Formula; Space group; System; Method; Remark; Result; experiment
TiGeO4; I41/a; -; r2SCAN meta-GGA; -; average volume per atom 9 Å³/atom; -
thortveitite (scandium disilicate); -; 3 GPa; PET-MAD-S 1.6+D3(BJ) (machine-learned potential); -; average volume per atom 11 Å³/atom; Sc2Si2O7 (C2/m) at ambient pressure: volume 11.47 Å³/atom (diffraction)
FrBe2BO3F2; R32; -1% biaxial strain in the (0001) plane; HSE06 hybrid DFT; -; calculated Eg 7.2 eV; -
NbV3C4; Pmm2; -; PET-OMat-S (machine-learned potential); without LO-TO splitting; ω_max(Γ) 673 1/cm; -
YSi (yttrium monosilicide); P21/m; -; BEEF-vdW; -; average volume per atom 22 Å³/atom; -
Mn3Ga; Fm-3m; -; GGA-PBEsol; not the ground state; net magnetic moment μ 0.7 μB per atom; Mn3Ga (cubic D0_3, Fm-3m): saturation moment per atom 0.133 μB (film, 300 K, on V-buffered MgO, possible atomic disorder)
CaPt2Zn3; P6/mmm; -; HSE06 hybrid DFT; -; average volume per atom 18 Å³/atom; -
La2Rh2Ag; P2/m; (001) biaxial strain, ε = +1.2%; PET-MAD-S 1.6 (machine-learned potential); -; lowest Γ-point phonon frequency excluding acoustic modes (imaginary reported as negative) 50.99 1/cm; -